DFT results

formula, symmetry, lab value, theory, remark, highest optical phonon frequency at Γ [cm⁻¹]
MgZn8, I4/mmm, -, r2SCAN, without LO-TO splitting, 256
orthorhombic AlGa3N3Sb, Amm2, -, HSE06, without LO-TO splitting, 557
monoclinic GaAlTe3, Cc, -, r2SCAN, without LO-TO splitting, 338
rock-salt InAs, Fm-3m, "InAs (F-43m): highest zone-centre phonon 215 cm⁻¹ (polycrystal, far-infrared reflectivity)", optB88-vdW, without LO-TO splitting, 107